Simulation summary

Calculations on BiAlO₃ (space group C2/m, no. 12) with HSE06 yield a formation energy of -2.10 eV per atom.

With MACE-MPA-0 (machine-learned potential), we obtain for CsCuBr3 (space group I4/mmm) a volume of 33.1 Å³ per atom. Experimentally, CsCuBr3 (C2221) has a volume of 30.98 Å³/atom (diffraction).

Calculations on ordered Mg₀.₁₂₅Cd₀.₇₅Zn₀.₁₂₅S (space group P4̄2m, no. 111) (at 2 GPa) with r2SCAN yield a volume of 23.6 Å³ per atom.

With r2SCAN, we obtain for Ga₆AgBa (space group P4/mmm, no. 123) a shear modulus (Hill average) of 22.85 GPa, a Young's modulus (Hill average) of 60.87 GPa, an elastic constant C11 of 87.31 GPa, an elastic constant C12 of 45.94 GPa, an elastic constant C13 of 40.43 GPa and an elastic constant C33 of 118.6 GPa.

Calculations on CrVB₂ (space group Cm, no. 8) with SevenNet-0 (machine-learned potential) yield a bulk modulus of 289 GPa.

With PBEsol, we obtain for AgRbCs₄O₂Se (space group P4/mmm, no. 123) a volume of 35.2 Å³ per atom.

Calculations on Hf2FeCd (space group P4/mmm) with LDA yield a volume of 17.1 Å³ per atom.

With TPSS, we obtain for Ti₃VS₄Te₄ (space group P3m1, no. 156) (on the lattice of VSn3S4Te4) a largest spin moment on one atom of 1.400 μB.

Calculations on Al₃PtRu₂ (space group P4/mmm, no. 123) (at 10 GPa) with r2SCAN yield a volume of 13.0 Å³ per atom.

With AM05, we obtain for NiPtRhFe (space group Pmmm, no. 47) a net magnetic moment of 1.19 μB per atom.

With GLLB-SC, we obtain for a two-dimensional (2D) nanosheet of indium monoselenide (InSe) (+1.6% uniaxial strain along a shortest lattice vector) a mean electron effective mass of 0.20 electron masses.

With PET-MAD-S 1.6+D3(BJ) (machine-learned potential), we obtain for FrK2AgAu2As2 (space group C2/m) a bulk modulus of 26 GPa.